DFT results

crystal	space group	case	theory	remark	calculated band gap [eV]	experimental value
CdSnO2	P4mm, tetragonal	-	HSE06@PBE	-	1.1	-
AlCrW2N2	P4mm, tetragonal	-1.5% biaxial strain in the (001) plane, other dimensions held	GGA-PBEsol	-	0.0	-
Al2InP3	P3m1, trigonal	on the lattice of InAl2As3	HSE	-	1.8	-
ordered In0.5Al0.5P	P-4m2, tetragonal	-	HSE	-	2.3	In0.5Al0.5P (alloy, F-43m): smallest direct gap = 2.69 eV (film, 5 K)
Al2PN	P-4m2, tetragonal	-	HSEsol	-	0.0	-
PbZrBa2O6	P4/mmm, tetragonal	+1% biaxial strain in the (110) plane, other dimensions held	r²SCAN	-	1.3	-
Zn3BN3	P4/mmm, tetragonal	-	HSEsol	-	0.0	-
InGaN2	Pmc21	+1.5% uniaxial strain along [010], other dimensions held	GGA-PBEsol	-	0.4	In0.5Ga0.5N (alloy, wurtzite, P63mc): band gap = 1.75 eV (film, 295 K, optical absorption)
ordered AlIn0.5Ga0.5O3	P-3m1, trigonal	-	LDA	-	2.8	-
TiMoAl6	C2/m	-	MS2	-	0.0	-
ordered ZnS0.5Se0.5	P3m1, trigonal	-	HSE06@PBE	-	2.5	-
SnCdPAs	R3m, rhombohedral	-2.4% uniaxial strain along [0001]	PBE+D3	-	0.0	-
TaFeCaPbO6	F-43m, cubic	at 9 GPa	GGA-PBE	doubtful	0.0	-
WTa3Se6Te2	P3m1	-	GGA-PBEsol	-	0.0	-
MgZnSe2	Cm	-	GGA-PBE	-	1.9	-
bismuth chloride	-	two-dimensional crystal	GLLB-SC	-	5.7	-